{"formula": "anatase titanium(IV) oxide", "sg": "#141", "case": "uniaxially strained by +1.6% along [001]", "measured": "unstrained TiO2 (anatase, I41/amd): highest zone-centre phonon 639 cm⁻¹ (powder, Raman)", "xc": "Buckingham (force field)", "remark": "without LO-TO splitting", "highest optical phonon frequency at Γ [cm-1]": 830}
{"formula": "AgGeNO", "sg": "#59", "xc": "HSE06 hybrid DFT", "remark": "doubtful: it relaxed to a cell whose proportions differ from the given one's by over 8%", "B0 [GPa]": 115}
{"formula": "La2OsPd", "sg": "#38", "xc": "OFR2", "remark": "doubtful: it includes the strain energy of another functional's geometry", "ΔEf [eV/atom]": -0.37}
{"formula": "TeO2", "sg": "C2", "case": "+1.5% biaxial strain in the (100) plane", "measured": "unstrained TeO2 (α, P41212): optical gap 3.75 eV", "xc": "HISS", "computed band-gap energy [eV]": 4.91}
{"formula": "AlBN2", "sg": "#115", "case": "at 2.5 GPa", "xc": "PET-OMat-S (machine-learned potential)", "orientation-averaged phonon thermal conductivity at 300 K [W/mK]": 122.9, "phonon thermal conductivity perpendicular to the c-axis at 300 K [W/mK]": 140.0, "phonon thermal conductivity along the c-axis at 300 K [W/mK]": 88.65, "average κL at 300 K (isotopically pure) [W/mK]": 126.3}
{"formula": "InAl3N4", "sg": "#6", "case": "under biaxial strain of +2% in the (010) plane", "xc": "DFT (PBEsol)", "computed band-gap energy [eV]": 1.77}
{"formula": "LuTi2Al4", "sg": "I4/mmm", "xc": "HSE06 hybrid DFT", "computed band-gap energy [eV]": 0.00}
{"formula": "Nb2Fe3Co", "sg": "R-3m", "xc": "HSE06 hybrid DFT", "remark": "doubtful", "mean atomic volume [Å3/atom]": 14.3}